First-principles data

oxammite (C2H10N2O5) (+2.4% biaxial strain in the (100) plane) was studied in SevenNet-0+D3(BJ) (machine-learned potential), where its E(ε) − E(0) equals 1.697 meV atom⁻¹ and its average in-plane normal stress (+ tensile, − compressive) equals 1.362 GPa.
Within LC-ωPBE, monoclinic PbGeAs2O8 (C2/m, No. 12) is found to have a calculated band gap of 10.11 eV.
Within vdW-DF-C09, tetragonal LaBi2O4Cl (P4/mmm, No. 123) (-0.5% biaxial strain in the (001) plane) is found to have a directionally averaged hole effective mass (harmonic mean) of 0.996 mₑ.
tetragonal Zr8Ru3Pd (P4/mmm, No. 123) was studied in r2SCAN, where its min. optical phonon freq. at Γ (imag. as negative) equals 41.19 cm-1.
Within HSE06, tetragonal Ba2Nb5O9 (P4/mmm, No. 123) (+2.25% biaxial strain in the (100) plane, other dimensions held) is found to have a calculated band gap of 0.00 eV.
Within r2SCAN, LiNaBi2Se4 (P2/m) is found to have an average Na-site bond length (6 nearest neighbors) of 2.962 Å.
Within MACE-MPA-0 (machine-learned potential), Ge4Si5C3 (P3m1) (+0.8% biaxial strain in the (0001) plane) is found to have an atomic volume of 16.0 Å³/atom.
Experimentally, unstrained TeO2 (Pbca) has an optical gap of 3.7 eV (optical absorption). Within HSE06+D3, beta-TeO2 (Pbca) (+1.6% uniaxial strain along [001], other dimensions held) is found to have a calculated min. direct gap of 3.496 eV.
Within BLYP, tetragonal Ti3WRu3Co (P4mm, No. 99) (remark: doubtful: the run may have ended in a false, metastable or unconverged electronic or spin state) is found to have a largest on-site spin moment of 0.001 Bohr magnetons.
tetragonal Fe6Cu3PdNi2 (P4/mmm, No. 123) was studied in BLYP, where its net magnetic moment μ equals 1.46 Bohr magnetons per atom.
InGa3AlSb5 (Cm) was studied in r2SCAN, where its calculated band gap equals 0.25 eV.
Al3Mo2Cu (P4/mmm) (+2% biaxial strain in the (001) plane, other dimensions held) was studied in r2SCAN, where its density of states within about 0.2 eV of the Fermi energy equals 0.522 states/eV per atom, its E(ε) − E(0) equals 11.53 meV atom⁻¹ and its average in-plane normal stress (+ tensile, − compressive) equals 5.924 GPa.
Within PET-OMat-S (machine-learned potential), rhombohedral ZrTiV3Ni (R3m, No. 160) is found to have an atomic volume of 15.2 Å³/atom.
tetragonal Mn2Ag (I4/mmm, No. 139) was studied in r2SCAN (remark: not the ground state), where its atomic volume equals 15.9 Å³/atom.
cubic TlHgBr3 (Pm-3m, No. 221) was studied in LDA (VWN), where its density of states within about 0.2 eV of the Fermi energy equals 0.175 states/eV per atom.
Within PET-OMat-S (machine-learned potential), CsHg2AlTe4 (I222) is found to have a Hill shear modulus of 5.06 GPa, an E_VRH of 12.81 GPa, a Poisson's ratio (Hill) of 0.265, a speed of sound (longitudinal, polycrystalline) of 1.734 km/s, a transverse sound velocity vt of the polycrystalline aggregate of 0.980 km/s and a θD from the mean sound velocity of 93.23 K.